Within DFT (PBEsol), the (010) surface of SnSiGe2 in Fmm2 (14.8 Å film, hydrogen-capped) is found to have a surface energy γ relative to the bulk crystal and gas-phase H2 of 0.461 J/m².
A neutral Te vacancy (V_Te) (next to 3 Nb) in NbMoTe4 in P-6m2 (24-atom cell, from the pure elements) was studied in PET-OMAD-S (machine-learned potential) (remark: doubtful: it includes the strain energy of another functional's geometry), where its E_form equals 2.5 eV.
In experiments on YAlO3 (P63/mmc), the volume is 12.34 Å³/atom (diffraction). Within SevenNet-l3i5 (machine-learned potential), YAlO3 in R-3c is found to have a volume of 10 Å3/atom.
The (110) surface of L10 NiFe in P4/mmm (10.5 Å film) was studied in DFT (PBEsol), where its density of states N(E) averaged over approximately E_F ± 0.2 eV equals 0.912 states/eV per atom, its spin polarisation near the Fermi level equals -51.06 % and its largest local spin magnetic moment μ_spin equals 2.901 μB.